YAlSi in Cmcm; DFT-PBEsol; density ρ 4.157 g/cm³; average distance from each atom to its closest neighbor 2.726 Å; unit cell dimension a 3.980 Å; length of lattice vector b 10.19 Å; lattice constant c 5.672 Å; mean bond length between the Si site and its 9 nearest neighbours 2.817 Å; vs observed: a = 3.995, b = 10.298, c = 5.708 Å (diffraction, on the paper's own axes)
rhombohedral perovskite NbKO3; DFT-PBEsol; low-frequency dielectric constant 45.9; vs observed: NbKO3 (Amm2): static permittivity = 1000 (component associated with r42)
RbZn4As3 in P4/mmm, +1.6% uniaxial strain along [110], other dimensions held; DFT (LDA); calculated bandgap energy 0.00 eV; vs observed: unstrained RbZn4As3 (P4/mmm): band gap = 0.58 eV (polycrystal, Arrhenius fit of intrinsic resistivity above 595 K)
baddeleyite-type HfO2, ε = +3% along [100], all other strain components zero; DFT-PBE (remark: doubtful); average distance from each atom to its closest neighbor 2.112 Å; minimum first-shell distance around O 2.077 Å; d_max from O to its first coordination shell 2.292 Å
zinc-blende BP; DFT-PBE; calculated bandgap energy 1.26 eV; vs observed: band gap = 2.1 eV (indirect)
hexagonal NiRu3 in P-6m2, no. 187; PET-OMat-S (machine-learned potential); C44 113.8 GPa; Hill-averaged Poisson ratio 0.277; longitudinal sound velocity v_l (polycrystalline) 6.252 km s⁻¹; speed of sound (shear waves, polycrystal) 3.470 km s⁻¹; Debye temperature derived from elastic moduli 487.2 K
monoclinic VLaTe4 in P2/m, no. 10; DFT (LDA) (remark: doubtful: it includes the strain energy of another functional's geometry); formation energy per atom -0.59 eV atom⁻¹
rhombohedral Bi in R-3m, no. 166; DFT-PBEsol; mean atomic volume 34.4 Å³/atom; vs observed: volume = 35.07 Å³/atom (78 K, diffraction)
trigonal GeTaCSn in P3m1, no. 156; WC; electronic DOS in a window of about ±0.2 eV centered on the Fermi energy 0.505 states/eV per atom
monoclinic HfMgSi2O7 in C2, no. 5, uniaxial [010] strain of +3%; LAK (remark: doubtful); m_h* (harmonic average over directions) 2.805 m_0
Cu2MnV3O8 in P31c; PBE+U; mean atomic volume 11.1 Å³/atom
rhombohedral Hf3N2 in R3m, no. 160; DFT-PBEsol; mean atomic volume 13.6 Å³/atom